{"compound": "LaRuC2", "space_group": "Cmcm", "method": "PBEsol+DMFT", "largest lasting moment of a d shell in the paramagnet [μB]": 0.131, "largest instantaneous moment of a d shell [μB]": 1.510, "mass enhancement of the quasiparticles": 1.081}
{"compound": "D03 Fe3Si", "method": "r²SCAN+SOC", "net magnetic moment [μB per atom]": 1.64, "experiment": "saturation moment per atom = 1.2 μB (saturation magnetization)"}
{"compound": "Lu2S2Te", "space_group": "Immm", "system": "in the unit cell of Y2S2Te", "method": "TPSSh", "theoretical band gap [eV]": 2.58}
{"compound": "Ta4TeS7", "space_group": "R3m", "method": "r²SCAN+rVV10", "density [g/cm³]": 7.067, "mean distance to the nearest neighbour [Å]": 2.495, "lattice constant a [Å]": 6.749, "lattice constant c [Å]": 19.22, "mean distance from the Ta site to its 6 nearest neighbours [Å]": 2.514}
{"compound": "Zr2PbBaO6", "space_group": "Amm2", "method": "GGA-PBEsol", "lattice constant a [Å]": 8.317, "lattice constant b [Å]": 5.881, "lattice constant c [Å]": 5.952, "density [g/cm³]": 7.106, "mean distance to the nearest neighbour [Å]": 2.161}
{"compound": "PtZnF6", "space_group": "R-3", "method": "GGA-PBEsol", "formation energy [eV per atom]": -1.72}
{"compound": "Pt2CaSrO6", "space_group": "C2/m", "method": "HSE", "theoretical smallest direct gap [eV]": 2.987}
{"compound": "NiTaSrAs2", "space_group": "I-4m2", "method": "MACE-MPA-0 (machine-learned potential)", "remark": "without LO-TO splitting", "highest zone-center phonon frequency [cm⁻¹]": 203}
{"compound": "NbSnPtTe6", "space_group": "R3", "system": "-1% biaxial strain in the (0001) plane", "method": "HISS", "theoretical band gap [eV]": 0.00}
{"compound": "Al12W2NbTi", "space_group": "Pmmm", "system": "uniaxial ε_[100] = +1.5%, ε⊥ = 0", "method": "r²SCAN", "density of states within about 0.4 eV of the Fermi level [states/eV per atom]": 0.315, "energy relative to the unstrained cell [meV/atom]": 2.564, "uniaxial stress, positive in tension [GPa]": 3.505}
{"compound": "NbO", "space_group": "Pm-3m", "system": "+2.25% shear deformation between [001] and [110]", "method": "PET-MAD-S 1.6 (machine-learned potential)", "energy relative to the unstrained cell [meV/atom]": 1.594, "shear stress [GPa]": 1.851}
{"compound": "TlLaSeTe", "space_group": "P-6m2", "system": "-1.6% equibiaxial strain in (0001)", "method": "HSE", "theoretical band gap [eV]": 1.82}
{"compound": "AuSbO2", "space_group": "R-3m", "system": "-2% biaxial strain in the (0001) plane", "method": "r²SCAN", "volume [Å³ per atom]": 16.9}
{"compound": "SbI3", "space_group": "P-31m", "system": "in the unit cell of RuI3", "method": "r²SCAN+rVV10", "mean distance to the nearest neighbour [Å]": 2.936, "mean distance from the Sb site to its 6 nearest neighbours [Å]": 2.936}
{"compound": "CoIr", "space_group": "Pm-3m", "system": "in the unit cell of IrAl", "method": "HSE", "elastic constant C44 [GPa]": 183.1, "largest spin moment on one atom [μB]": 2.430, "Poisson's ratio (Hill average)": 0.301, "longitudinal speed of sound in a polycrystal [km/s]": 5.160, "transverse speed of sound in a polycrystal [km/s]": 2.754, "elastic Debye temperature [K]": 386.8}
{"compound": "Ta5WMn4", "space_group": "P4/mmm", "method": "HISS", "theoretical band gap [eV]": 0.00}